DFT results

formula; space group; case; measured; functional; remark; magnetic moment [μB/atom]
Mg3Co5O8; P3m1, No. 156; -; -; PBEsol; not the ground state; 0.92
Ba3Mn2O8; R-3m; +1.5% uniaxial strain along [0001]; -; PBEsol; -; 0.31
VCr2AlO6; R3, No. 146; -; -; PW91; not the ground state; 0.80
MnPtNi6; P4/mmm, No. 123; -; -; PBEsol; -; 0.84
B2 FeAl; -; at 7.5 GPa; -; LDA; -; 0.33
Cu2FeSnS4; Fmm2, No. 42; strained +2.25% in shear between [010] and [100]; -; PBEsol; -; 0.00
CuGe2SnO5; P3m1; +1.5% biaxial strain in the (0001) plane; -; rev-vdW-DF2; -; 0.03
ReSTe; P-6m2; at 8 GPa; -; LDA; -; 0.00
Co3Ag3Al2; Fmmm, No. 69; -; -; PBEsol; -; 0.32
Be12V; I4/mmm, No. 139; -; -; PBEsol; -; 0.03
Cr2Te3; R-3, No. 148; -; Cr2Te3 (P-31c): net moment 0.8 μB/atom (from magnetisation measurements); LDA; -; 0.01
TaNbCo4; P-6m2, No. 187; +1.6% isotropic strain within the (0001) plane; -; PBE; -; 0.39